Computed values

| compound | space group | system | method | remark | result | experiment |
|---|---|---|---|---|---|---|
| NiAs-type AlP | P63/mmc | - | DFT-r2SCAN | - | cell parameter a 3.597 Å; cell parameter along the c axis 5.707 Å; density ρ 3.010 g cm⁻³; mean NN distance 2.520 Å; mean bond length at the Al site for 6-fold coordination 2.520 Å | AlP (cubic, F-43m): density = 2.4 g/cm³ (300 K) |
| orthorhombic Au₃SF₂ | Immm | uniaxial [100] strain of +2.4% | r²SCAN+D3(BJ) | - | D(E) averaged from about 0.2 eV below to about 0.2 eV above E_F 0.217 states/eV per atom; strain energy per atom 1.965 meV/atom; stress along the uniaxial loading direction (positive for tension) 1.694 GPa | - |
| monoclinic Rb₂AcBiS₄ | P2/m | under an applied pressure of 6 GPa | DFT-PBEsol | - | static relative permittivity 19.2 | - |
| orthorhombic Ca₆PtAg | Amm2 | - | r²SCAN+D3(BJ) | - | volume 31.5 Å³ per atom | - |
| cubic Pb (metallic lead) | Fm3̄m | - | DFT-r2SCAN | - | volume 31.2 Å³ per atom | volume = 30.33 Å³/atom (diffraction) |
| tetragonal Cd₅In₂S₈ | I4̄m2 | - | DFT-r2SCAN | - | average high-frequency dielectric constant 5.425; direction-averaged n(0) 2.329 | - |
| tetragonal Ta₂GeSi₃ | P4/nmm | same cell size and shape as W₂GeSi₃ | HISS | - | D(E) averaged from about 0.4 eV below to about 0.4 eV above E_F 0.210 states/eV per atom | - |
| monoclinic C₂Si₃ | C2/m | - | DFT-r2SCAN | - | volume 12.2 Å³ per atom | - |
| trigonal Ga₂AsSb | P3m1 | uniaxially strained by +2.4% along [112̄0], zero transverse strain | DFT-r2SCAN | - | lowest ω_opt(Γ) (< 0 if imaginary) 40.61 cm⁻¹ | - |
| monoclinic Cd₈S₆TeSe | Pm | - | r²SCAN+D3(BJ)-ATM | - | formation energy from the elements -0.79 eV per atom | - |
| Y2W2Se9 | P-1 | - | DFT-PBEsol | - | lowest ω_opt(Γ) (< 0 if imaginary) 31.61 cm⁻¹ | - |
| monoclinic BaCaPdO₄ | P2/m | - | DFT (LDA) | - | average electron effective mass 1.49 m_e | - |
| AlB4N5 | I-4m2 | +2% uniaxial strain along [110] | evGW0@r²SCAN | - | calculated electronic band gap 4.68 eV | - |
| hexagonal TlCoCl₃ (thallium cobalt trichloride) | P6₃/mmc | -0.8% isotropic strain within the (101̄0) plane | DFT-r2SCAN | doubtful: the cells may be in different spin or electronic states, so their differences needn't come from the stated change; without LO-TO splitting | ω_max(Γ) 289 cm⁻¹ | - |
| orthorhombic ZrCuPdAu | Pmmm | - | DFT (LDA) | - | volume 15.8 Å³ per atom | - |
| trigonal Al₃AsSb₂ | P3m1 | -1.6% isotropic strain within the (0001) plane | DFT-r2SCAN | - | volume 26.6 Å³ per atom | - |
| orthorhombic LaYPtPd | Amm2 | - | DFT-HSE06 | - | calculated electronic band gap 0.00 eV | - |
| Cs4Sn4Br5Cl7 | Pm | - | r²SCAN+D3(BJ) | - | average electron effective mass 0.83 m_e | - |
| CuAu-ordered copper indium disulfide | - | - | DFT-HSE06 | - | calculated E_g^dir 1.211 eV | CuInS2 (chalcopyrite, I-42d): band gap = 1.5 eV |
| monoclinic SnSi₂Ge₂ | Cm | under an applied pressure of 1 GPa | AK13 | - | calculated E_g^dir 1.207 eV | - |
| gamma-indium(II) selenide | - | +1.2% isotropic strain within the (0001) plane | HSE06+D3(BJ) | - | calculated electronic band gap 0.91 eV | unstrained InSe (layered bulk crystal, polytype not specified, R3m): band gap = 1.35 eV (optical transmission) |
| rhombohedral FrKI₂ | R3̄m | - | DFT-HSE06 | - | calculated electronic band gap 4.56 eV | - |
| HfRuVSi2 | I-4m2 | - | DFT-PBEsol | - | bulk modulus 174 GPa | - |
| chalcopyrite AIS | - | - | B3LYP | without LO-TO splitting | ω_max(Γ) 314 cm⁻¹ | - |
| rhombohedral ZnGeAs₂ (zinc germanium diarsenide) | R3m | - | DFT-PBEsol | - | volume 22.5 Å³ per atom | ZnGeAs2 (I-42d): volume = 22.40 Å³/atom (diffraction) |
| orthorhombic Ba₂Sc₂AsP | Imma | - | DFT-PBEsol | - | polycrystalline longitudinal sound velocity 3.206 km s⁻¹; transverse wave speed c_T in a polycrystalline solid 1.799 km s⁻¹; Debye temperature derived from elastic moduli 189.4 K | - |
| orthorhombic ScCu₂Si₂ | Fmmm | - | DFT-PBEsol | - | calculated electronic band gap 0.00 eV | - |
| tetragonal Zn₂GeSiN₄ | I4̄2m | - | PBEsol on HSE06 bands + SOC | - | in-plane (ab) hole mobility at room temperature 46.78 cm2/V·s; μ_h along c at room temperature 1.129 cm2/V·s; longitudinal hole mobility μ_h (along the stress, T = 300 K) 1.129 cm2/V·s; average hole mobility perpendicular to the stress at room temperature 46.78 cm2/V·s | - |
| tetragonal Ba₂SrCa₇Zn₂ | I4mm | - | DFT-HSE06 | - | volume 41.8 Å³ per atom | - |
| trigonal MgTlSbCl₆ | P312 | - | mBJ | - | harmonic mean of the directional hole effective masses 1.998 m_e | - |
| PbSn5Se6 | C2/m | +3.6% shear strain between [001] and [010] | DFT-r2SCAN | doubtful: differences from other cells or methods may come from unequal k-meshes, smearings or other settings | lowest ω_opt(Γ) (< 0 if imaginary) -57.57 cm⁻¹ | - |
| triclinic Ba₄Sr₂Se₃Te₃ | P1̄ | - | DFT-r2SCAN | - | formation energy from the elements -2.21 eV per atom | - |